Calculated properties

We ran r²SCAN on ferroselite (FeSe2) and found that its ∂E_g/∂p is 3.7 meV/GPa, its theoretical change in band gap per unit volumetric strain is -0.47 eV, its theoretical hydrostatic deformation potential of the lowest direct gap (dE/d ln V) is -1.67 eV and its bulk modulus is 125 GPa. In experiments on it, the bulk modulus is 121.6 GPa (marcasite type (ferroselite), single crystal, 298 K, second-order Birch-Murnaghan fit to 46 GPa, X-ray diffraction under pressure).
We ran r2SCAN+rVV10 on monoclinic CsAlTe3 (P21/c) and found that its ∂E_g/∂p is -95.9 meV/GPa, its theoretical change in band gap per unit volumetric strain is 1.27 eV, its theoretical hydrostatic deformation potential of the lowest direct gap (dE/d ln V) is -0.14 eV and its bulk modulus is 13.3 GPa.
We ran r2SCAN+rVV10 on monoclinic In2SnSe3 (P21/m) and found that its ∂E_g/∂p is -99.5 meV/GPa, its theoretical change in band gap per unit volumetric strain is 2.50 eV, its theoretical hydrostatic deformation potential of the lowest direct gap (dE/d ln V) is 3.56 eV and its bulk modulus is 25.1 GPa.
We ran r2SCAN+rVV10 on C3H7N3O5 (C2/c) and found that its ∂E_g/∂p is -46.4 meV/GPa, its theoretical change in band gap per unit volumetric strain is 0.90 eV, its theoretical hydrostatic deformation potential of the lowest direct gap (dE/d ln V) is 0.83 eV and its bulk modulus is 19.4 GPa.
When monoclinic Ba2SrCaTe4 (P2/m) is calculated with r2SCAN+rVV10, the ∂E_g/∂p is -66.6 meV/GPa, the theoretical change in band gap per unit volumetric strain is 2.36 eV, the theoretical hydrostatic deformation potential of the lowest direct gap (dE/d ln V) is 2.35 eV and the bulk modulus is 35.4 GPa.
When orthorhombic CuCoPtS4 (Imma) is calculated with r²SCAN, the ∂E_g/∂p is 2.4 meV/GPa, the theoretical change in band gap per unit volumetric strain is -0.29 eV, the theoretical hydrostatic deformation potential of the lowest direct gap (dE/d ln V) is -1.19 eV and the bulk modulus is 119 GPa.
When monoclinic Sr2Si2Se5 (P21/c) is calculated with r2SCAN+rVV10, the ∂E_g/∂p is -18.9 meV/GPa, the theoretical change in band gap per unit volumetric strain is 0.70 eV, the theoretical hydrostatic deformation potential of the lowest direct gap (dE/d ln V) is -0.38 eV and the bulk modulus is 37.2 GPa.
When orthorhombic Cs3CuCl5 (Ibam) is calculated with r2SCAN+rVV10, the ∂E_g/∂p is -100 meV/GPa, the theoretical change in band gap per unit volumetric strain is 1.51 eV, the theoretical hydrostatic deformation potential of the lowest direct gap (dE/d ln V) is 1.38 eV, the d ln M/d ln V is 0.03 and the bulk modulus is 15.1 GPa.
When monoclinic Cs2MoO2S2 (C2/c) is calculated with r2SCAN+rVV10, the ∂E_g/∂p is -117 meV/GPa, the theoretical change in band gap per unit volumetric strain is 2.06 eV, the theoretical hydrostatic deformation potential of the lowest direct gap (dE/d ln V) is 1.00 eV and the bulk modulus is 17.6 GPa.
When tetragonal PrSF (P4/nmm) is calculated with r²SCAN (remark: 4f levels left out), the ∂E_g/∂p is -20.0 meV/GPa, the theoretical change in band gap per unit volumetric strain is 2.09 eV, the theoretical hydrostatic deformation potential of the lowest direct gap (dE/d ln V) is 2.09 eV and the bulk modulus is 105 GPa.
When Hf2Ni2InSb (I-42d) is calculated with r²SCAN, the ∂E_g/∂p is 5.1 meV/GPa, the theoretical change in band gap per unit volumetric strain is -0.69 eV, the theoretical hydrostatic deformation potential of the lowest direct gap (dE/d ln V) is -0.69 eV and the bulk modulus is 136 GPa.
We ran r2SCAN+U on monoclinic Y2MgMnO6 (C2/m) and found that its ∂E_g/∂p is 37.6 meV/GPa, its theoretical change in band gap per unit volumetric strain is -6.17 eV, its theoretical hydrostatic deformation potential of the lowest direct gap (dE/d ln V) is -5.60 eV, its d ln M/d ln V is 0.38 and its bulk modulus is 164 GPa.
We ran r²SCAN on LiPdAlF6 (P-31c) and found that its ∂E_g/∂p is 6.8 meV/GPa, its theoretical change in band gap per unit volumetric strain is -0.61 eV, its theoretical hydrostatic deformation potential of the lowest direct gap (dE/d ln V) is -0.73 eV, its d ln M/d ln V is 0.00 and its bulk modulus is 90.6 GPa.
When orthorhombic InO(OH) (Pmn21) is calculated with r²SCAN, the ∂E_g/∂p is 51.9 meV/GPa, the theoretical change in band gap per unit volumetric strain is -6.83 eV, the theoretical hydrostatic deformation potential of the lowest direct gap (dE/d ln V) is -6.83 eV and the bulk modulus is 132 GPa.
When monoclinic WO(PO4) (C2/c) is calculated with r2SCAN+U, the ∂E_g/∂p is 13.7 meV/GPa, the theoretical change in band gap per unit volumetric strain is -0.67 eV, the d ln M/d ln V is -0.03 and the bulk modulus is 48.9 GPa.
We ran r2SCAN+rVV10 on triclinic AgP10 (P-1) and found that its ∂E_g/∂p is -127 meV/GPa, its theoretical change in band gap per unit volumetric strain is 2.27 eV, its theoretical hydrostatic deformation potential of the lowest direct gap (dE/d ln V) is 2.17 eV and its bulk modulus is 17.9 GPa.
When LuInO3 (P63cm) is calculated with r²SCAN, the ∂E_g/∂p is 15.5 meV/GPa, the theoretical change in band gap per unit volumetric strain is -2.58 eV, the theoretical hydrostatic deformation potential of the lowest direct gap (dE/d ln V) is -2.08 eV and the bulk modulus is 166 GPa.
We ran r²SCAN on tetragonal Dy4Si2O7S3 (I41/amd) (remark: 4f levels left out) and found that its ∂E_g/∂p is 1.6 meV/GPa, its theoretical change in band gap per unit volumetric strain is -0.21 eV, its theoretical hydrostatic deformation potential of the lowest direct gap (dE/d ln V) is -0.21 eV and its bulk modulus is 133 GPa.
We ran r2SCAN+rVV10 on orthorhombic Ca2ZnBiSb (Cmc21) and found that its ∂E_g/∂p is -90.3 meV/GPa, its theoretical change in band gap per unit volumetric strain is 3.44 eV, its theoretical hydrostatic deformation potential of the lowest direct gap (dE/d ln V) is 0.90 eV and its bulk modulus is 38.1 GPa.
When orthorhombic SrLaO2I (Cmcm) is calculated with r2SCAN+rVV10, the ∂E_g/∂p is -50.9 meV/GPa, the theoretical change in band gap per unit volumetric strain is 1.90 eV, the theoretical hydrostatic deformation potential of the lowest direct gap (dE/d ln V) is 1.94 eV and the bulk modulus is 37.3 GPa.
When tetragonal NaAgO (I4/mmm) is calculated with r²SCAN, the ∂E_g/∂p is 12.5 meV/GPa, the theoretical change in band gap per unit volumetric strain is -0.63 eV, the theoretical hydrostatic deformation potential of the lowest direct gap (dE/d ln V) is -1.31 eV and the bulk modulus is 50.0 GPa.
When triclinic Cu2WO4 (P-1) is calculated with r²SCAN, the ∂E_g/∂p is -19.6 meV/GPa, the theoretical change in band gap per unit volumetric strain is 0.88 eV, the theoretical hydrostatic deformation potential of the lowest direct gap (dE/d ln V) is 0.80 eV and the bulk modulus is 45.0 GPa.
We ran r²SCAN on tetragonal ordered Sr0.5Ca0.5O (I41/amd) and found that its ∂E_g/∂p is -4.2 meV/GPa, its theoretical change in band gap per unit volumetric strain is 0.43 eV, its theoretical hydrostatic deformation potential of the lowest direct gap (dE/d ln V) is 0.43 eV and its bulk modulus is 104 GPa.
We ran r2SCAN+rVV10 on K2SeBr6 (P4/mnc) and found that its ∂E_g/∂p is -99.6 meV/GPa, its theoretical change in band gap per unit volumetric strain is 1.81 eV, its theoretical hydrostatic deformation potential of the lowest direct gap (dE/d ln V) is 0.87 eV and its bulk modulus is 18.1 GPa. Experimentally, K2SeBr6 (Fm-3m) has a bulk modulus of 16.7 GPa (Brillouin scattering / ultrasonics).